Calculations on cubic SnC7 in P-43m, cubic with DFT (PBE) yield a static dielectric constant ε0 of 8.7.
Calculations on trigonal CoCu4Si3 in P-31m, trigonal with DFT (PBE) yield an a of 6.888 angstrom and a lattice parameter c of 4.860 angstrom.
With DFT (PBE), we obtain for C15 Au2Pb a longitudinal acoustic velocity (polycrystalline average) of 2.775 km/s, a polycrystalline transverse sound velocity of 1.199 km/s and a Debye temperature (elastic) of 143.5 K. In experiments on Au2Pb (Pbcn), the Debye temperature is 140 K (from the low-temperature heat capacity, on a single crystal).
With optB88-vdW, we obtain for NbPt3SSe7 in Pm a mean density of states in a window of roughly ±0.4 eV centred on EF of 0.361 states/eV per atom.
With DFT (PBE), we obtain for hexagonal PdPt5 in P-6m2, hexagonal a mean density of states in a window of roughly ±0.2 eV centred on EF of 1.923 states/eV per atom.
Calculations on rhombohedral Nb2Co3Ag in R-3m, rhombohedral (uniaxially strained by -1.5% along [1-100]) with MACE-MPA-0 (machine-learned potential) yield a V/N of 14.0 Å³/atom.
Calculations on orthorhombic Cu6PbGa in Pmm2, orthorhombic with SevenNet-l3i5 (machine-learned potential) yield a V/N of 14.3 Å³/atom.
Calculations on Fe2B in I4/mcm with DFT-LDA (remark: doubtful) yield a lattice parameter c of 4.043 angstrom. Experimentally, Fe2B (I4/mcm) has c = 4.24 Å (tetragonal).
With MACE-MPA-0 (machine-learned potential), we obtain for monoclinic Cd2WMoO8 in P2, monoclinic (uniaxially strained by +2.4% along [001]) a V/N of 13.4 Å³/atom.
Calculations on a two-dimensional structure of ordered W0.5Mo0.5Se2 (under an in-plane biaxial strain of +0.8%) with HSE06@PBE yield an electron affinity χ of 3.46 eV.
Calculations on monoclinic CuAlAs2P2 in C2, monoclinic (-1.5% (001) biaxial strain) with DFT (PBEsol) yield a longest As bond length in the first coordination shell of 2.520 angstrom and a strain along the (001) plane normal of 0.668 %.
With PBE+D3(BJ), we obtain for trigonal WMo3S3Se5 in P3m1, trigonal (+0.8% (0001) biaxial strain) a V/N of 19.1 Å³/atom.
With DFT (PBE), we obtain for AlN (uniaxially strained by -1.5% along [11-20]) an average strain perpendicular to the loading direction of 0.355 %.
With PET-MAD-S 1.6 (machine-learned potential), we obtain for monoclinic NbSiC2 in Pm, monoclinic (remark: without LO-TO splitting) a highest optical phonon frequency at Γ of 815 cm-1.
Calculations on CdZnO2 in Cm with DFT (PBE) yield a shortest Cd–neighbor distance in the first coordination shell of 2.173 angstrom and a longest Cd bond length in the first coordination shell of 2.261 angstrom.
With DFT (PBE), we obtain for tetragonal ErNi4As2 in P4_2/mnm, tetragonal an a of 7.201 angstrom and a lattice parameter c of 3.775 angstrom. In experiments on it, a = 7.216, c = 3.757 Å (diffraction).
Calculations on tetragonal YSc2In2N5 in I4mm, tetragonal with DFT (PBEsol) yield a V/N of 12.4 Å³/atom.
With DFT (PBE), we obtain for orthorhombic NaFeF3 in Cmcm, orthorhombic (opposite spins on successive (110) layers) a V/N of 12.4 Å³/atom. When NaFeF3 (Cmcm) is measured, the volume is 11.95 Å³/atom (300 K, diffraction).
With DFT (PBEsol), we obtain for a sheet of BaBi2Te4 a mean 2D Young's modulus of 56.65 N/m.
With CHGNet 0.3.0 (machine-learned potential), we obtain for Au in Fm-3m a B0 of 107 GPa. As measured, it has a bulk modulus of 171 GPa (fcc, 298 K, from elastic constants).
With GFN1-xTB (tight binding), we obtain for hexagonal Ru9Rh in P-6m2, hexagonal (-3% (0001) biaxial strain) an E_strained − E_unstrained of 42.05 meV/atom and a mean in-plane stress (negative in compression) of -17.18 GPa.
With DFT-LDA, we obtain for hexagonal close-packed Ni a magnetization M of 0.59 μ_B/atom. In experiments on Ni (fcc, Fm-3m), the saturation moment per atom is 0.616 μB (ground state, T = 0).
With DFT (PBEsol), we obtain for NbW2 in Fmmm a lowest optical phonon frequency at Γ (imaginary shown as negative) of 121.3 cm-1.
Calculations on hexagonal NbMo3S8 in P-6m2, hexagonal (uniaxially strained by -0.75% along [0001]) with PBE+D3(BJ) yield a mean density of states in a window of roughly ±0.4 eV centred on EF of 0.189 states/eV per atom.